DFT results

When KRbCu2C4 (P4/mmm) (2 + 2 superlattice) is calculated with HSE06, the hole effective mass mh* harmonically averaged over directions is 1.045 m0.

When niobium arsenide (I41md) is calculated with PET-MAD-S 1.6 (machine-learned potential), the second-order elastic constant C44 is 92.83 GPa, the Poisson's ratio (Voigt–Reuss–Hill average) is 0.262, the longitudinal wave speed cL in a polycrystal is 5.854 km/s, the aggregate shear-wave velocity VS is 3.324 km/s and the elastic-constant Debye temperature TD is 423.2 K. In the lab, NbAs (I41md) shows a Debye temperature of 450 K (Weyl semimetal phase, single crystal, calorimetric, thermal relaxation calorimetry).

When LaPrFe2Ge6 (Pmn21) (2:2 superlattice) is calculated with r2SCAN (remark: doubtful: it includes the strain energy of another functional's geometry), the enthalpy of formation is -0.45 eV atom⁻¹.

We ran r2SCAN on YScN2 (P4/nmm) (2:2 superlattice) and found that its incompressibility is 182 GPa.

When NbIr3 (P63/mmc) is calculated with HSE06, the computed band-gap energy is 0.00 eV.

When Cs3RbK2Bi2 (P3m1) is calculated with HSE06, the computed band-gap energy is 0.41 eV.

When a 2D form of nickel(II) telluride is calculated with r²SCAN+D3(BJ), the unit-cell parameter a is 3.769 Å, the mean NN distance is 2.473 Å and the geometric thickness (center to center of the outermost atoms) is 3.607 Å.

When CrRuFeGa (F-43m) is calculated with PBEsol, the unit-cell parameter a is 5.797 Å, the crystal density is 9.502 g/cm3, the mean NN distance is 2.510 Å and the mean nearest-neighbour (NN) distance of gallium for a coordination number of 8 is 2.510 Å.

When Na2SrSeS (P3m1) (1:1 superlattice) is calculated with PET-OMat-S (machine-learned potential), the G_Hill is 20.21 GPa, the Young's modulus E in the Hill approximation is 50.35 GPa, the Γ-point frequency of the computational cell's topmost phonon branch is 202.2 1/cm, the Poisson's ratio (Voigt–Reuss–Hill average) is 0.245, the longitudinal wave speed cL in a polycrystal is 4.438 km/s and the aggregate shear-wave velocity VS is 2.578 km/s.

When CaUSi4 (I-4m2) (1:1 superlattice) is calculated with PBEsol, the cell volume per atom is 18.3 Å³ per atom.

We ran r2SCAN on Rb2K2ZnCdPbSn (Cm) (2:2 superlattice) and found that its computed band-gap energy is 0.38 eV.

When KInAs (C2/m) is calculated with r2SCAN (remark: doubtful), the electron band mass is 0.19 m0.

When Al2SSe2 (I41md) is calculated with r2SCAN, the computed band-gap energy is 3.14 eV.

We ran LDA+U on Cs2MnCdBr6 (P-3m1) (1 + 1 superlattice) and found that its electron band mass is 0.37 m0.

We ran PBEsol on Rh2BiSbS2 (P21) (2:2 superlattice) and found that its hole effective mass mh* harmonically averaged over directions is 0.357 m0.

We ran r2SCAN on LaCN2Cl (P21/m) and found that its unit-cell parameter a is 5.340 Å, its unit-cell parameter b is 4.028 Å, its c is 7.580 Å, its crystal density is 4.441 g/cm3, its mean NN distance is 1.854 Å and its β (conventional cell) is 100.5 °. Measurements on it find a = 5.33, b = 4.03, c = 7.545 Å (single crystal, 293 K, single-crystal X-ray diffraction, on the paper's own axes).

We ran r2SCAN on Pu2Ir3Rh3B4 (P6/mmm) (2 + 2 superlattice) and found that its D(E) averaged from about 0.4 eV below to about 0.4 eV above EF is 0.582 states/eV per atom, its spin polarisation of the electronic states near the Fermi level is 59.23 % and its largest on-site spin moment is 5.364 Bohr magnetons.

We ran rev-vdW-DF2 on AlGaB2N3Sb (R3m) (2 + 2 superlattice) and found that its cell volume per atom is 11.5 Å³ per atom.

When YZn2AlGa (Pma2) (2:2 superlattice) is calculated with PET-MAD-S 1.6 (machine-learned potential), the enthalpy of formation is -0.47 eV atom⁻¹.

We ran HSE06 on Sr2Li2BiSbTe6 (Pm) (1 + 1 superlattice) and found that its mean nearest-neighbour (NN) distance of bismuth for a coordination number of 6 is 3.134 Å and its mean nearest-neighbour (NN) distance of antimony for a coordination number of 6 is 3.081 Å.

We ran PBEsol on HfTiFe3As2 (R3m) (2:2 superlattice) (remark: doubtful) and found that its electron band mass is 4.73 m0.

We ran r²SCANh on MgZnPN3 (Cm) (1:1 superlattice) and found that its computed band-gap energy is 4.14 eV.

We ran r2SCAN on Hf4Co2NiPd (Pmm2) (1:1 superlattice) and found that its enthalpy of formation is -0.44 eV atom⁻¹.

When Mo2Ag2CuAl3 (P4mm) is calculated with HSE06 (remark: doubtful: the average over energy may be far from the value at the Fermi level itself, and can even change the other way), the D(E) averaged from about 0.4 eV below to about 0.4 eV above EF is 0.378 states/eV per atom.